Computed values

Q: What does DFT (r2SCAN) give for monoclinic Zr2MgCaN4 (P2/m, #10)?
A: The density is 5.04 g/cm3, the energy above the convex hull of competing phases is 42 meV/atom and the cohesive energy is 5.94 eV per atom.

Task: estimate the DFT (r2SCAN) result for tetragonal yttrium niobate (I4_1/amd, #141) (remark: without LO-TO splitting).
Answer: top zone-centre optical mode 907 cm^-1
As measured, YNbO4 (M fergusonite (monoclinic), C2/c) has a highest zone-centre phonon of 815 cm⁻¹ (powder, Raman-active modes only, Raman spectroscopy).

Q: What does DFT (r2SCAN) give for hexagonal CuSrAs (P6_3/mmc, #194)?
A: The bulk modulus B_0 is 64 GPa.

Q: What does hybrid DFT (HSE06) give for monoclinic antimony sulfochloride (Pm, #6)?
A: The theoretical electronic band gap is 2.67 eV.

Q: What does optB86b-vdW give for monoclinic Ca2C2AsN3 (C2, #5)?
A: The net magnetization is 0.00 μ_B/atom.

Q: What does DFT (r2SCAN) give for rhombohedral AuYO2 (R-3m, #166)?
A: The largest principal effective mass of holes is 5.10 mₑ, the vertical energy spacing from the valence band edge to the next band below is 0.59 eV, the smallest vertical gap to the next band up among states near the conduction band edge is 1.76 eV, the minimum splitting between the top two valence bands near the VBM is 0.48 eV, the magnitude of the exchange splitting of the conduction band edge is 0.00 eV and the energy separation between the VBM and the opposite-spin valence band edge is 0.00 eV.

Q: What does hybrid DFT (HSE06) give for LiGaTeS (Cc)?
A: The theoretical smallest direct gap is 3.04 eV and the bandgap calculated with spin–orbit coupling (SOC) is 2.94 eV.

Q: What does DFT (r2SCAN) give for Th2(CN2)N2 (Cmce)?
A: The net magnetization is 0.00 μ_B/atom.

Q: What does DFT (PBE) give for tetragonal Nb2Si (I4/mcm, #140)?
A: The heat of formation is -0.59 eV per atom.

Q: What does DFT (r2SCAN) give for hexagonal Sn4CuBiTe6 (P6_3, #173)?
A: The theoretical electronic band gap is 0.53 eV.

Task: estimate the DFT (r2SCAN) result for tetragonal Al2Zn2La (I4/mmm, #139).
Answer: electron-phonon resistivity at 300 K 13.9 μΩ cm

Q: What does DFT (r2SCAN) give for tetragonal Ta3Li4Na5S12 (I-42m, #121)?
A: The bulk modulus B_0 is 27 GPa.

Q: What does DFT (r2SCAN) give for hexagonal ZrMgS2 (P6_3/mmc, #194)?
A: The heat of formation is -1.69 eV per atom.

Task: estimate the hybrid DFT (HSE06) result for monoclinic BeP2O4F4 (C2, #5).
Answer: theoretical electronic band gap 8.32 eV

Task: estimate the DFT (r2SCAN) result for α-SnO (P4/nmm).
Answer: heat of formation -1.36 eV per atom
When it is measured, the formation enthalpy is -68.4 kcal/mol, or -1.48 eV/atom (single crystal, 298 K).

Q: What does the Bethe-Salpeter equation (on r²SCAN's bands) give for orthorhombic strontium hydroxide (Pnma, #62)?
A: The BSE binding energy of the lowest singlet exciton is 0.939 eV, the energy of the first bright exciton relative to the lowest singlet exciton is 0.000 meV, the energy spacing from the lowest singlet exciton (S_1) to the first nondark one is 0.000 meV, the total oscillator strength density of the lowest-lying bright exciton is 2.56 per nm³, the first bright exciton's oscillator strength in its most strongly absorbed polarisation is 7.7 per nm³ and the ΔE_ST is 214.6 meV.

Task: estimate the DFT (r2SCAN) result for monoclinic samarium vanadate (P2_1/c, #14) (remark: 4f moments left out).
Answer: net magnetization 0.00 μ_B/atom

Q: What does phonons alone in r²SCAN, at 300 K give for tetragonal CuSrAsN (P4/nmm, #129)?
A: The r2SCAN electron mean free path at room temperature is 11.7 nm.

Task: estimate the isotropic Eliashberg theory in r²SCAN result for Zr5Pb3Se (P63/mcm).
Answer: r2SCAN superconducting transition temperature from isotropic Eliashberg theory 0.0 K

Q: What does DFT (r2SCAN) give for rhombohedral Zr2Na4Ge3O12 (R-3c, #167)?
A: The density is 3.91 g/cm3, the energy above the convex hull of competing phases is 14 meV/atom and the cohesive energy is 5.36 eV per atom.

Task: estimate the r²SCAN+rVV10 result for tetragonal ordered Cd0.5Zn0.5Te (I-42d, #122).
Answer: density 5.77 g/cm3, energy above the convex hull of competing phases 4 meV/atom and cohesive energy 2.53 eV per atom

Task: estimate the DFT (r2SCAN) result for orthorhombic PtLi2H2 (Immm, #71).
Answer: cell volume per atom 9.8 A^3/atom

Task: estimate the DFT (r2SCAN) result for BaScO(BO3) (P-6).
Answer: bulk modulus B_0 103 GPa

Q: What does r²SCAN+rVV10 give for cubic TlCsCl2 (Fm-3m, #225)?
A: The cell volume per atom is 30.7 A^3/atom.

Q: What does r²SCAN+rVV10 give for monoclinic bismuth tantalate (C2/c, #15)?
A: The cell volume per atom is 13.0 A^3/atom.
Experimentally, BiTaO4 (Pnna) has a volume of 13.72 Å³/atom (diffraction).

Task: estimate the HSE06+D3 result for rhombohedral tungsten telluride (R3m, #160).
Answer: heat of formation -0.12 eV per atom
In the lab, WTe2 (Pmn21) shows a formation enthalpy of -38 kJ/mol (single crystal, 298.15 K, fluorine combustion calorimetry).

Q: What does Boltzmann transport at a constant relaxation time (r²SCAN's bands fitted to HSE06's, with spin-orbit coupling) give for rocksalt sodium hydride (temperature: 600, bands: hse06, doping: 20)?
A: The S (p-type, 10²⁰ cm⁻³, 600 K, constant τ) is 432 μV K⁻¹, the inertial (conductivity) effective mass at 600 K with 10²⁰ holes/cm³ is 1.47 mₑ, the N_v*K* for holes (p = 10²⁰ cm⁻³, T = 600 K) is 9.7, the peak thermoelectric power factor (PF) for holes at 600 K with a constant relaxation time of 10 fs is 108.1 μW/(cm K²), the peak thermoelectric power factor (PF) for holes along the most favourable axis at 600 K with a constant relaxation time of 10 fs is 108.1 μW/(cm K²) and the p-type power factor anisotropy at 600 K (best-axis peak over worst-axis value at the same doping) is 1.0.

Task: estimate the BEEF-vdW result for orthorhombic RhYP (Pnma, #62).
Answer: cell volume per atom 17.4 A^3/atom

Task: estimate the vdW-DF3-opt2 result for TaTeSe (C2/m).
Answer: net magnetization 0.00 μ_B/atom

Task: estimate the r²SCAN, at 0 K, by one route result for monoclinic GeF3 (P2_1/c, #14).
Answer: spontaneous polarization 0.0 μC/cm2

Task: estimate the hybrid DFT (HSE06) result for CuCrF6 (P-1).
Answer: net magnetization 0.38 μ_B/atom

Task: estimate the r²SCAN+rVV10 result for monoclinic Na2NO3Cl (P2/c, #13).
Answer: rigidity modulus 14.6 GPa and E-modulus 37.5 GPa